Calculated properties

formula & symmetry & system & functional & remark & result & measured \\
\hline
CuK2Br3 & Pnma, No. 62 & - & r2SCAN and r2SCAN+rVV10 & - & high-frequency relative permittivity 3.11; lattice contribution to the permittivity ε_latt 2.47; index of refraction 1.76; birefringence 0.069; electronic zero-frequency reflectivity R(0) 0.076; electronic dipole polarizability 17.1 Å³ per formula unit & - \\
V2TiBaO8 & P-3m1, No. 164 & p-type conduction & HSE06 with spin–orbit coupling & - & S (300 K, doping 1e+18 cm⁻³) 628 μV/K; S (300 K, doping 1e+19 cm⁻³) 430 μV/K; S (300 K, doping 1e+20 cm⁻³) 232 μV/K; S (300 K, doping 1e+21 cm⁻³) 56 μV/K & - \\
MgBaO2 & P3121, No. 152 & - & r2SCAN & - & isochoric specific heat capacity (298 K) 0.423 J g⁻¹ K⁻¹ & - \\
Bi2O6Se & Ccce, No. 68 & n-type conduction & HSE06 with spin–orbit coupling & - & S (600 K, doping 1e+18 cm⁻³) -525 μV/K; S (600 K, doping 1e+19 cm⁻³) -328 μV/K; S (600 K, doping 1e+20 cm⁻³) -149 μV/K; S (600 K, doping 1e+21 cm⁻³) -35 μV/K & - \\
MgBi2O4 & C2/m, No. 12 & - & r2SCAN & - & hull distance 49 meV atom⁻¹; cohesive energy Ec 4.24 eV atom⁻¹; mass density 7.99 g/cm3; ΔHf (incl. SOC) -1.600 eV atom⁻¹ & - \\
Pd4Zr2HfSb4 & I-42m, No. 121 & n-type conduction & r2SCAN with spin–orbit coupling & The undoped crystal's own electrons and holes change the coefficient by 10 μV/K or more up to 10¹⁸ per cm³ at 600 K and up to 10¹⁹ at 900 K, and the second set's often at heavier doping and lower temperature too. Those values hang on the gap, and on giving electrons and holes the same relaxation time. HSE06 gives these bands a gap of 0.77 eV & S (600 K, doping 1e+18 cm⁻³) -570 μV/K; S (600 K, doping 1e+19 cm⁻³) -399 μV/K; S (600 K, doping 1e+20 cm⁻³) -238 μV/K; S (600 K, doping 1e+21 cm⁻³) -103 μV/K & - \\
strontium tantalum oxynitride (SrTaO2N) & Cc, No. 9 & - & r2SCAN & without LO-TO splitting & highest-frequency Γ mode without LO–TO splitting 987 cm⁻¹ & - \\
ScLiCs2I6 & P-3m1, No. 164 & - & r2SCAN+rVV10 & - & hull distance 0.0 meV atom⁻¹; cohesive energy Ec 3.22 eV atom⁻¹; mass density 4.52 g/cm3; ΔHf (incl. SOC) -1.597 eV atom⁻¹ & - \\
ordered SnTe0.2Se0.8 & C2/m, No. 12 & p-type conduction & r2SCAN with spin–orbit coupling & The undoped crystal's own electrons and holes change the coefficient by 10 μV/K or more up to 10¹⁸ per cm³ at 300 K, up to 10¹⁹ at 600 K and up to 10²⁰ at 900 K, and the second set's often at heavier doping and lower temperature too. Those values, of which some even have their sign reversed, hang on the gap, and on giving electrons and holes the same relaxation time. r2SCAN usually makes a gap too narrow. HSE06 gives these bands a gap of 0.14 eV & maximum PF/τ at room temperature 25 ×10¹⁰ W/(m K² s); maximum PF/τ at 600 K 67 ×10¹⁰ W/(m K² s); maximum PF/τ at 900 K 110 ×10¹⁰ W/(m K² s) & - \\
Al2ZnB28 & P1, No. 1 & n-type conduction & HSE06 with spin–orbit coupling & - & S (900 K, doping 1e+18 cm⁻³) -654 μV/K; S (900 K, doping 1e+19 cm⁻³) -470 μV/K; S (900 K, doping 1e+20 cm⁻³) -274 μV/K; S (900 K, doping 1e+21 cm⁻³) -82 μV/K & - \\
TiMn2Se4 & Cm, No. 8 & at 300 K & r2SCAN & - & lattice thermal conductivity along the a axis 1.1 W/mK; lattice contribution to the b-axis thermal conductivity 2.1 W/mK; κL along c 1.1 W/mK & - \\
langasite-type calcium niobium gallium silicate & - & - & r2SCAN & - & wavenumber ν̃ of the most intense IR line 594 cm⁻¹; intensity of the strongest IR band 2822 km/mol; total infrared intensity 17580 km/mol; highest polar longitudinal optical phonon frequency 1037 cm⁻¹ & - \\
Cs2CoI4 & Pnma & - & r2SCAN+U+rVV10 & without LO-TO splitting & highest-frequency Γ mode without LO–TO splitting 213 cm⁻¹ & - \\
K3Au3As2 & R-3m & at 300 K & r2SCAN+rVV10 & - & median phonon MFP for thermal transport 13 nm; median speed of heat-carrying phonons 1.3 km s⁻¹; median lifetime of the phonons responsible for heat conduction 9.5 ps & - \\
IrY3O6 & R-3, No. 148 & n-type conduction & r2SCAN with spin–orbit coupling & The electrons are so heavy that they may hop rather than move in bands, which the calculation assumes & S (300 K, doping 1e+18 cm⁻³) -767 μV/K; S (300 K, doping 1e+19 cm⁻³) -568 μV/K; S (300 K, doping 1e+20 cm⁻³) -370 μV/K; S (300 K, doping 1e+21 cm⁻³) -170 μV/K & - \\
CaAu2 & Imma & - & r2SCAN & - & electron-phonon resistivity at 300 K 13.0 μΩ cm & - \\
In2La2BaS7 & Pbam, No. 55 & n-type conduction & r2SCAN with spin–orbit coupling & - & largest ratio of power factor to scattering time at room temperature with a thermopower of at least 100 μV/K in magnitude 2.1 ×10¹⁰ W/(m K² s); largest ratio of power factor to scattering time at 600 K with a thermopower of at least 100 μV/K in magnitude 8.2 ×10¹⁰ W/(m K² s) & - \\
tellurium(VI) oxide (TeO3) & Pnna, No. 52 & - & r2SCAN & - & averaged LO-phonon energy ELO 72 meV & - \\
Sb3SeS3 & P-1, No. 2 & p-type conduction & r2SCAN with spin–orbit coupling & The undoped crystal's own electrons and holes change the coefficient by 10 μV/K or more up to 10²¹ per cm³ at 300 K, up to 10²¹ at 600 K and up to 10²¹ at 900 K, and the second set's often at heavier doping and lower temperature too. Those values, of which some even have their sign reversed, hang on the overlap, and on giving electrons and holes the same relaxation time. r2SCAN can close a real gap. HSE06 gives these bands no gap & S (300 K, doping 1e+18 cm⁻³) -1 μV/K; S (300 K, doping 1e+19 cm⁻³) -1 μV/K; S (300 K, doping 1e+20 cm⁻³) -1 μV/K; S (300 K, doping 1e+21 cm⁻³) -5 μV/K & - \\
Cr2AlC & R3m & - & r2SCAN & - & slope of ω(P) for the highest-energy phonon 3.8 cm-1/GPa; γi of the highest-frequency mode 0.96; smallest Gruneisen parameter of phonon modes at 50 cm-1 and above 0.96; K 166 GPa & Cr2AlC (P63/mmc): bulk modulus 138 GPa (polycrystal, ultrasonic speeds of sound) \\
ZnMnAl4Se8 & P-4 & at 600 K & r2SCAN+rVV10 & - & a-axis lattice thermal conductivity of a single 100 nm grain 2.0 W/mK; intragrain lattice thermal conductivity along b for a grain size of 100 nm 2.0 W/mK; grain-interior phonon thermal conductivity parallel to c at 100 nm grain size 2.2 W/mK & - \\
Ge8Te7Se & R3m & - & r2SCAN+rVV10 and r2SCAN & - & largest thickness-shear coupling k² 28.5 %; largest effective transverse piezoelectric coefficient of a clamped film 3.37 C m⁻²; max. energy harvesting FoM 10.5 GPa & - \\
full-Heusler AlNbFe2 & - & - & r2SCAN & - & dimensionless Fröhlich coupling strength for electrons 0.130; stabilisation energy of the electron polaron 5.6 meV; electron effective mass including polaronic renormalisation 0.26 m₀; averaged LO-phonon energy ELO 43 meV & - \\
strontium sulphate (SrSO4) & P6422, No. 181 & - & r2SCAN & - & average on-site harmonic force constant for strontium 116 N/m; average on-site harmonic force constant for sulfur 1257 N/m; average on-site harmonic force constant for oxygen 361 N/m & - \\